ScInN2 in R-3m by PW91 => ΔE$_{f}$ -0.79 eV per atom
InGa$_{4}$AlAs$_{6}$ in #156 by PBEsol (remark: doubtful: the gap is so narrow that the bands may be inverted) => hole effective mass m$_{h}$* harmonically averaged over directions 0.088 m_e
Sn$_{7}$Ge$_{3}$Si$_{2}$ in #156, uniaxially strained by -2.4% along [1$\bar{1}$00] by PBE => length of lattice vector a 4.345 angstrom, c 21.78 angstrom, volumetric mass density 5.071 g/cm3, nearest-neighbor distance averaged over all atoms 2.622 angstrom, shortest Ge–X distance (X in the first shell) 2.497 angstrom, maximum first-shell bond length around germanium 2.700 angstrom
ordered Sn$_{0.5}$Ge$_{0.5}$ in #119, under biaxial strain of +2.4% in the (001) plane, other dimensions fixed by PBEsol => density of states within about 0.2 eV of the Fermi energy 0.139 states/eV per atom, energy relative to the unstrained structure 10.60 meV atom⁻¹, average of the two in-plane principal stresses (tension taken as positive) 2.459 GPa
ordered In$_{0.4}$Ga$_{0.4}$Al$_{0.2}$As in #160, R3m-ordered, unlike-pair fraction 21% by PBEsol => configurational energy relative to the ordered R3m structure containing 43% unlike pairs 0.170 meV atom⁻¹
Ga$_{2}$InN$_{3}$ in #164 by HSEsol => theoretical minimum direct band gap 2.525 eV
wurtzite GaP in P63mc, -1% biaxial strain in the (0001) plane by GFN1-xTB (tight binding) => V/N 22.2 Å³/atom [measured: unstrained GaP (F-43m): volume = 20.24 Å³/atom (diffraction)]
AgGaS2 in P3m1 by r²SCAN+D3(BJ) => ΔE$_{f}$ -0.23 eV per atom [measured: AgGaS2 (I-42d): formation enthalpy = -302.8 kJ/mol (298 K, EMF)]
Zr$_{3}$GeO$_{8}$ in #12 by rigid-ion Morse (force field) => G$_{VRH}$ 123.2 GPa, E$_{Hill}$ 319.6 GPa, Poisson's ratio (Voigt–Reuss–Hill average) 0.297, speed of sound (longitudinal, polycrystalline) 8.798 km/s, speed of sound (shear waves, polycrystal) 4.727 km/s, Debye temperature from elastic wave velocities 688.2 K
PdTiGe in #129 by SCAN => density of states within about 0.2 eV of the Fermi energy 0.729 states/eV per atom
TiVGe$_{4}$ in #22, uniaxially strained by +1% along [010] by PBEsol => V/N 15.0 Å³/atom
Ti3SiO8 in Cmmm, +1.2% shear strain between [010] and [100] by RPBE => energy relative to the unstrained structure 0.255 meV atom⁻¹, shear stress component 0.656 GPa
Mn6SnGeC2 in P4/mmm, -4.5% biaxial strain in the (001) plane by PBEsol => out-of-plane strain normal to (001) 2.564 %
beta-Si$_{3}$N$_{4}$ in #176, relaxed from P63/m by PBE (remark: without LO-TO splitting) => maximum zone-center phonon frequency (no LO-TO splitting) 1027 cm-1 [measured: highest zone-centre phonon = 1047 cm⁻¹ (Raman)]
W$_{2}$SeO$_{9}$ in #123 by PBEsol (remark: doubtful: it includes the strain energy of another functional's geometry) => ΔE$_{f}$ -1.42 eV per atom
Mn2AlAs3 in P-6m2, at 6 GPa by PBE (remark: doubtful: the run may have ended in a false, metastable or unconverged electronic or spin state) => density of states within about 0.2 eV of the Fermi energy 0.823 states/eV per atom, spin polarization near the Fermi level -40.31 %, largest on-site spin moment 2.482 μ_B
ordered GaP$_{0.75}$As$_{0.25}$ in #160 by PBEsol => V/N 20.7 Å³/atom
InSe, isolated sheet by r²SCAN+SOC => hole effective mass m$_{h}$* harmonically averaged over directions 5.343 m_e
spinel GeFe$_{2}$O$_{4}$, FM ordering by r²SCAN+rVV10 => magnetization M 1.14 μ_B/atom
ordered Sn$_{0.25}$Ge$_{0.375}$Si$_{0.375}$ in #160 by PBEsol (remark: doubtful) => density of states within about 0.2 eV of the Fermi energy 0.052 states/eV per atom
ordered InTe$_{0.5}$S$_{0.5}$ in #46, uniaxial ε_[100] = +2%, ε$_{⊥}$ = 0 by MACE-MPA-0 (machine-learned potential) (remark: doubtful: it relaxed to a cell whose proportions differ from the given one's by over 8%) => energy relative to the unstrained structure 2.119 meV atom⁻¹, longitudinal stress in uniaxial tension (+) or compression (−) 1.040 GPa
ordered Ca$_{0.5}$Sr$_{0.5}$TiO$_{3}$ in #123, pressurized to 6 GPa by r2SCAN => length of lattice vector a 3.849 angstrom, c 7.693 angstrom, volumetric mass density 4.655 g/cm3, nearest-neighbor distance averaged over all atoms 2.076 angstrom, shortest O–X distance (X in the first shell) 1.900 angstrom, maximum first-shell bond length around oxygen 1.947 angstrom
SrCd$_{3}$O$_{4}$ in #221, with the lattice vectors of SrEu$_{3}$O$_{4}$ by PBE => speed of sound (longitudinal, polycrystalline) 3.946 km/s, speed of sound (shear waves, polycrystal) 2.203 km/s, Debye temperature from elastic wave velocities 286.5 K
C$_{5}$Si in #156, under biaxial strain of +1.5% in the (0001) plane, other dimensions fixed by PBEsol => nearest-neighbor distance averaged over all atoms 1.593 angstrom, shortest C–X distance (X in the first shell) 1.530 angstrom, maximum first-shell bond length around carbon 1.673 angstrom